Calculated properties

When Cs2CuAuCl2Br4 (I4/mmm) is calculated with HSEsol, the computed Eg is 1.40 eV.
When a (101) film of Zr5Ga3 (approx. thickness 7 Å, In instead of the outermost Ga) is calculated with r²SCAN, the computed Eg is 0.00 eV.
When SrAl6 (P4/mmm, #123) is calculated with HSE06, the computed Eg is 0.00 eV.
Measurements on HfO2 (phase not stated) find a band gap of 5.6 eV (approximate, gate dielectric). When the (010) surface plane of cotunnite HfO2 (Pnma, #62) (film thickness 9.9 Å) is calculated with HSE06, the computed Eg is 5.42 eV.
We ran HSE12s on BaPt3As (Cmcm) and found that its computed Eg is 0.00 eV.
When Ti6CuRhPt4 (I4/mmm) is calculated with HSE06, the computed Eg is 0.00 eV.
When the (010) surface plane of Ru2AgCu3 (Amm2, #38) (film thickness 5.0 Å) is calculated with HSE06, the computed Eg is 0.00 eV.
We ran HISS+SOC on Ta3WC4 (C2/m) and found that its computed Eg is 0.00 eV.
When Ag2HgSiS4 (Pmn21) is calculated with PBEsol, the computed Eg is 0.56 eV.
We ran HSE06 on the (001) surface of Ag2Zn3Ga2 (C2/m) (19.6 Å film) and found that its computed Eg is 0.00 eV.
In experiments on bulk HfSi2 (Cmcm), the band gap is 0 eV (metallic, no gap). We ran HSE06 on the (0001) surface plane of HfSi2 (P6_222, #180) (film thickness 11.3 Å) and found that its computed Eg is 0.00 eV.
As measured, bulk UAsS (P4/nmm) has a band gap of 0 eV (a metal, no gap). When the (001) surface of UAsS (P4/nmm) (7.9 Å film) is calculated with rVV10, the computed Eg is 0.00 eV.
When the (110) surface plane of CaAuInGa (Cmc2_1, #36) (film thickness 4.2 Å) is calculated with LDA, the computed Eg is 0.00 eV.
We ran HSE06 on Ga4Al2PSb3As2 (P1, #1) and found that its computed Eg is 0.82 eV.
When Ir4MgCd2Si (Amm2, #38) is calculated with HSE06, the computed Eg is 0.00 eV.
When the (11-20) surface plane of BaNiF6 (R-3m, #166) (film thickness 11.0 Å) is calculated with HISS+SOC, the computed Eg is 4.73 eV.
When the (10-10) surface plane of Y3Rh2PdIn3 (P-62m, #189) (film thickness 6.5 Å) is calculated with rev-vdW-DF2, the computed Eg is 0.00 eV.
We ran rev-vdW-DF2 on a sheet of PtSeTe (P-3m1, #164) (3 layers thick) and found that its computed Eg is 0.00 eV.
We ran r2SCAN+D3(BJ) on In2PbGeTe2 (Cm) and found that its computed Eg is 0.00 eV.
We ran HSE06 on the (11-20) surface plane of YHf2N3 (P-3m1, #164) (film thickness 6.5 Å) and found that its computed Eg is 0.00 eV.
When Hf5ZrAl2C2 (Amm2, #38) is calculated with HSE12s, the computed Eg is 0.00 eV.
Experimentally, bulk Ta2N (phase not stated) has a band gap of 0 eV (metallic, no gap). When the (11-20) surface plane of Ta2N (P-31m, #162) (film thickness 10.5 Å) is calculated with r²SCAN, the computed Eg is 0.00 eV.
When a sheet of VSn2S6 (R-3, #148) (1-layer-thick film) is calculated with HSE06+D3(BJ), the computed Eg is 0.00 eV.
When Zn3Ta2NbF18 (Immm, #71) is calculated with r²SCAN, the computed Eg is 0.00 eV.